Simulation summary

isolated K atom on a suspended pristine 1H-WS2 monolayer, adatom at its adsorption site, supercell with 81 sheet atoms by r²SCAN+rVV10 (remark: the spin state depends on the k-mesh) => absolute HOMO level on the vacuum scale, atom side -2.94 eV, lowest unoccupied molecular orbital (LUMO) energy with respect to the vacuum on the atom's side of the sheet -2.88 eV
amorphous In-Zn oxide (In:Zn = 1:2), O atom (neighbours Zn at 2.02 Å (which has 4 O), Zn at 2.06 Å (4 O), Zn at 2.08 Å (4 O), In at 2.13 Å (5 O); 2.32 Å from the defect) at an O vacancy (charge +2; the missing O was bonded to 3 In and 2 Zn; nearest metals Zn at 2.2 Å, In at 2.4 Å, In at 2.4 Å, Zn at 2.4 Å and In at 2.6 Å) by r²SCAN ΔSCF (remark: not checked against measurements; a learned potential made the glass; without the cell's charged background, about 0.2 eV higher per unit of positive charge) => O 1s binding energy relative to the average for oxygen in the defect-free film 0.51 eV
SrPtSi (P213, cubic), crystal structure from r2SCAN by PBEsol + Boltzmann transport with a constant relaxation time (remark: the same calculation in r2SCAN missed its lab check on Hall coefficients for a constant mean free path) => ordinary low-field Hall coefficient RH at 295 K (negative for electrons) 11.5 ×10⁻¹⁰ m³/C
am-InGaZnO4, Ga atom (neighbours O at 1.89, 1.90, 1.98 and 2.08 Å; H at 1.69 Å; nearest metal Ga at 3.09 Å; 1.69 Å from the defect) at an O vacancy holding two H (charge +2; as one H on metal and a hydroxyl; the missing O was bonded to 1 In and 2 Ga; nearest metals Ga at 1.9 Å, Ga at 2.1 Å, In at 2.3 Å, Zn at 2.9 Å and Zn at 3.1 Å) by HSE06 ΔSCF on r²SCAN geometries (remark: not checked against measurements; a learned potential made the glass; includes a lasting rearrangement of the glass; without the cell's charged background, about 0.2 eV higher per unit of positive charge) => Ga 2p binding energy relative to the average for gallium in the defect-free film 0.38 eV
gaseous SiMe2(NHtBu)⁺, singlet, cation of: (tert-butylamido)dimethylsilicon by ωB97X-D3(BJ) => Hirshfeld charge of the silicon atom 0.65 e, net Hirshfeld charge of each methyl (CH3) ligand 0.07 e, Hirshfeld charge on the tert-butylamido ligand 0.20 e
Sc2Pt (Pnma, orthorhombic), cell setting with b < a < c by r2SCAN => a 6.603 Å, b lattice parameter 4.501 Å, c lattice constant 8.218 Å; vs expt.: a = 6.592, b = 4.491, c = 8.206 Å (diffraction, on the paper's own axes)
amorphous Si3N4 with surface densities of 4.3 NH2 and 4.3 NH per nm², tetrakis(dimethylamido)hafnium adsorbed on a full inhibitor layer of benzotriazole (bound by benzotriazole + NH2* → C6H4N3* + NH3; 3.4 per nm²), less one molecule per cell,, 1.16 nm² surface unit cell by transition-state theory on ωB97M-V//r²SCAN+rVV10 (remark: not checked against measurements; one patch of a glass that a learned potential made; the slab has a lower form; with estimated vibrations) => kB T² d ln k_des/dT for molecular desorption at 250 °C 1.14 eV, log10 of the molecular desorption rate constant in s⁻¹ at 150 °C 5.5, log10 of the molecular desorption rate constant in s⁻¹ at 250 °C 8.1, log10 of the molecular desorption rate constant in s⁻¹ at 350 °C 9.9
MoP (P-6m2, hexagonal), unsupported 0.84-nm-thick nanosheet with (10-10) faces, made, non-symmetric slab, 6 layers of atoms, phosphorus-terminated upper face decorated with ordered nitrogen adatoms at an areal density of 9.7 nm⁻² by RPBE on rescaled r²SCAN geometries (remark: not checked against measurements) => surface binding energy per adsorbed N atom with respect to ½ N2 (negative if favourable, not ZPE-corrected) 1.27 eV
Σ57 (445)[1-10] symmetric tilt grain boundary in bcc Mo by r2SCAN => minimum Mo–Mo separation 2.39 Å
N–Si bond scission of SiN* to N* + Si* over the Al termination of Al3Ta(110) by harmonic transition-state theory on optB88-vdW//rev-vdW-DF2 (remark: the same calculation in rev-vdW-DF2 missed its lab check on barriers) => log₁₀ of the forward rate constant kf (s⁻¹) at 200 °C 3.4, log₁₀ of the forward rate constant kf (s⁻¹) at 300 °C 5.0, log₁₀ of the forward rate constant kf (s⁻¹) at 400 °C 6.2
Ru(cyclo[CH2CHCHCHCHCH])(CO)3 on Ru(10-11) by rev-vdW-DF2 (remark: this method missed its lab check; some starts fell apart, so it may be short-lived) => formation energy ΔEf with respect to solid ruthenium and gaseous CH4, H2O and H2 7.69 eV
aqueous cleavage of the Si-O bond of Si(OH)3-OH by HF2⁻ with NH4⁺, extra explicit H2O: 3, etchant: 1 mol/L, preassociated, mechanism: associative by ωB97M-V/SMD//B3LYP-D4 (remark: this method missed its lab check; in ωB97M-V/SMD it lies below a neighboring minimum, so is no barrier from that side) => ΔG of TS2 vs. separated reactants (H transfer, 25 °C) 37.1 kJ/mol
the aqueous oxidation of the Ge-H bond of GeH(GeH3)2-H (a cluster model of germanium) by ClO⁻, 3 further explicit waters, etchant at 1 mol/L, one-step oxidation by LC-ωPBE-D3(BJ)/SMD//B3LYP-D4 (remark: this method missed its lab check) => relative Gibbs energy of the pre-reactive complex (25 °C, separated reactants as zero) 30.7 kJ/mol, Gibbs energy of the transition state relative to the separated reactants (Ge-O forms, H-O forms, Ge-H breaks and O-Cl breaks, 25 °C) 152.3 kJ/mol, Gibbs free energy change from the separated reactants to the product complex at 25 °C -312.0 kJ/mol
antipolar o-Hf0.5Zr0.5O2 (Pbca) with 6.25% Sc cation substitution compensated by 1.56% vacancies on the O sublattice, film constrained in plane to the (001) net of the polar phase, biaxially strained by -2%, own lowest-energy orientation, alloy modeled by one Hf15Zr15Sc2O63 SQS by r²SCAN+rVV10 => V/N_cation 33.25 Å3, mean of the two in-plane normal stresses (positive in tension) -0.3 GPa
gaseous TaF4(OSiMe3), name: tetrafluoro(trimethylsiloxo)tantalum by ωB97M-V without VV10//ωB97X-D3(BJ) => dipole moment 4.15 D
Ti (P63/mmc, hexagonal), diffusion of interstitial C, highest-D direction, (001) in-plane by r²SCAN+rVV10 + harmonic transition-state theory on rescaled r²SCAN geometries and vibrations (remark: the same calculation in r2SCAN missed its lab check on diffusivities) => log10 of the diffusion coefficient in m²/s at 100 °C -32.7, log10 of the diffusion coefficient in m²/s at 400 °C -20.8, log10 of the diffusion coefficient in m²/s at 800 °C -15.3, Arrhenius activation energy Ea of diffusion at 400 °C 1.98 eV, base-10 logarithm of the Arrhenius prefactor for diffusion in m²/s at 400 °C -5.9
amorphous mixed oxide of indium, gallium and zinc in the atomic proportions 2:1:2, H atom (neighbours Ga at 1.66 Å (which has 3 O), Zn at 1.72 Å (3 O); nearest O at 2.72 and 2.77 Å) at an O vacancy holding one H (charge +1; as H on metal; the missing O was bonded to 1 In, 1 Ga and 1 Zn; nearest metals Ga at 1.6 Å, Zn at 2.0 Å, In at 2.4 Å, Zn at 3.5 Å and Zn at 3.7 Å) by HSE06 on r²SCAN geometries (remark: such values missed their lab check, which had only other elements; a learned potential made the glass) => electric quadrupole coupling constant C_Q of the ²H nucleus 0.070 MHz, electric-field-gradient (EFG) asymmetry η 0.32
gas-phase negative ion formation via e⁻ + PHCl2 → PCl2⁻ + H by ωB97M-V//ωB97X-D3(BJ) (remark: not checked against measurements) => thermochemical threshold Eth(0 K) 1.44 eV
amorphous gallium zinc oxide with an atomic Ga:Zn ratio of 1:5, Zn atom (neighbours O at 1.96, 1.99 and 2.02 Å; H at 1.70 Å; nearest metal Zn at 2.80 Å; 1.7 Å from the defect) at interstitial H (charge -1; as H on metal; nearest metals Zn at 1.7 Å, Zn at 1.8 Å, Zn at 2.6 Å, Zn at 3.3 Å and Zn at 3.3 Å) by HSE06 on r²SCAN geometries (remark: such values missed their lab check; a learned potential made the glass; usually not the lowest form at this charge) => ⁶⁷Zn C_Q -10.2 MHz, electric-field-gradient (EFG) asymmetry η 0.62
Os (P63/mmc, hexagonal), unsupported 0.71-nm-thick nanosheet with (10-10) faces, made, 6-atomic-layer slab, Os-terminated on both sides with an unrelaxed first interlayer spacing of 0.79 Å by PBEsol on rescaled r²SCAN geometries (remark: functionals differ widely on its moments) => highest atom-resolved magnetic moment 0.00 μ_B
the gas-phase dissociation Ni(CO)(CNMe)⁺ → Ni(CO) + CNMe⁺, CNMe: methyl isocyanide by ωB97M-V//ωB97X-D3(BJ) (remark: not checked against measurements; unsure, as CCSD(T) disagrees; the double hybrid and the other functionals disagree) => dissociation energy at 0 K 7.21 eV
bare Cu(111) surface, reaction B2H6 → H* + B2H5* (dissociative adsorption), surface cell area 0.88 nm² by rev-vdW-DF2//r²SCAN+rVV10 (remark: r2SCAN+rVV10 missed its lab check on barriers) => barrier height referenced to the adsorbed state 0.48 eV, ETS − E(separated reactants) 0.37 eV, reverse barrier height Eb,rev 0.60 eV, overall barrier height, largest energy difference between any state and a later, higher one 0.48 eV
reaction 12/7 Ni2Si(s) + Ni(EtCp)2(g) → 1/7 Ni31Si12(s) + 19/2 C(s) + 9/2 CH4(g) by r²SCAN+rVV10//rev-vdW-DF2 (remark: this method missed its lab check, putting depositions too far uphill) => reaction energy without zero-point or thermal corrections -5.75 eV, ΔrG at 200 °C, pi = 1 bar for every gas -7.82 eV, ΔrG at 300 °C, pi = 1 bar for every gas -8.19 eV, ΔrG at 400 °C, pi = 1 bar for every gas -8.55 eV
gas-phase oxidative addition of N2H4 to RhCl(PF3)2 to form Rh(NH2)2Cl(PF3)2 by PBE0-D3(BJ)//ωB97X-D3(BJ) (remark: the same calculation in ωB97M-V missed its lab check on transition metals' reaction enthalpies; a species has a lower, rearranged form; the path may end in a higher isomer of the product; a species is a high-lying triplet, not what would really form) => reaction enthalpy ΔHr (298 K) -4.7 kJ/mol
W5Si3 (I4/mcm, tetragonal), W vacancy (V_W) by PBEsol (remark: the same calculation in r2SCAN missed its lab check on diffusion in compounds) => basal-plane migration energy 4.53 eV, Ea for diffusion in the a–b plane, formation energy included, stoichiometric material at 300 °C 5.11 eV, activation energy for migration along [001] 2.80 eV, defect formation energy plus migration barrier along the c axis, stoichiometric crystal at 300 °C 3.38 eV
Re2C (P63/mmc) by HSE06 (remark: not checked against measurements) => ballistic conductance per unit area across the (0001) plane 0.888 ×10¹⁵ S/m², ballistic conductance per unit area across the (10-10) plane 0.494 ×10¹⁵ S/m², ballistic conductance per unit area across the (11-20) plane 0.490 ×10¹⁵ S/m², ballistic conductance per unit area across the (10-11) plane 0.553 ×10¹⁵ S/m², ⟨G/A⟩ in the ballistic limit, averaged over all plane normals 0.671 ×10¹⁵ S/m²
free pair of neutral beryllium and antimony atoms, lowest-lying state found, central collision (b = 0), energy in the centre-of-mass frame by scalar-relativistic PBE0 (remark: not checked against measurements) => closest-approach distance at 1000 eV 0.3717 Å, closest-approach distance at 3000 eV 0.2317 Å
gas-phase negative ion formation via e⁻ + SnF3I → SnF2I⁻ + F by ωB97M-V//ωB97X-D3(BJ) (remark: not checked against measurements) => thermochemical threshold Eth(0 K) 0.49 eV
the reaction Al(CH3CH(CH2)CH3)3* + CuCl* → Al(CH3CH(CH2)CH3)3Cl* + Cu* on Al-terminated θ-CuAl2(001) by harmonic transition-state theory on rev-vdW-DF2 (remark: this method missed its lab check on barriers; the surface itself rearranges; only an estimate, as no saddle converged; further bonds break past the saddle) => log10(k_rev/s⁻¹) at 300 °C, per site at unit coverages 2.9
layered Ruddlesden-Popper perovskite Ca3Zr2O7, (001) film at 0% biaxial strain, space group Cmc21, the ideal Ruddlesden-Popper cell's axes a ≤ b by PBEsol on r²SCAN+rVV10 geometries (remark: not checked against measurements) => average a-axis dynamical effective charge of oxygen -2.66 e, average Z*bb(O) -2.66 e, avg. O Born effective charge (BEC, cc component) -2.55 e
near-interfacial V_O in an amorphous Al2O3/In3GaZn2O8 bilayer, both layers amorphous, within a-Al2O3, 3.3 Å beyond interface 1, first shell of 4 Al by r2SCAN (remark: one site in one model; one charge is only metastable; not converged with the cell's size; a lower structure may be missing; the same calculation in HSE06 missed its lab check) => (+2/0) charge transition level above the VBM of amorphous In3GaZn2O8 2.95 eV
Al–O bond rupture by aqueous HF attack on aluminum silicate modeled as the [Al(OH)3–OSi(OH)3]⁻ cluster, 3 extra explicit H2O, [etchant] = 1 M, incoming ligand coordinates to the metal first by PBE0-D3(BJ)/SMD//B3LYP-D4 (remark: this method missed its lab check; includes the metal's uptake of water; the metal may hold too few waters; forms with a further bridge, which can be much lower, were left out) => relative Gibbs energy of the pre-reactive complex (25 °C, separated reactants as zero) -11.7 kJ/mol, ΔG_TS1 relative to the sum of the isolated reactants (Al–F bond making, T = 25 °C) 26.2 kJ/mol, relative free energy ΔG of IM1 at 25 °C (bond still intact, new ligand other than water at the metal centre, separated reactants taken as zero) -43.8 kJ/mol, ΔG‡ of TS2 (2 H transfers) measured from the separated reactants at 25 °C 21.0 kJ/mol, Gibbs free energy change at 25 °C from the separated reactants to the second intermediate, with the bond intact and a new non-water ligand on the metal center 2.5 kJ/mol, Gibbs free energy change from the separated reactants to the product complex at 25 °C -23.7 kJ/mol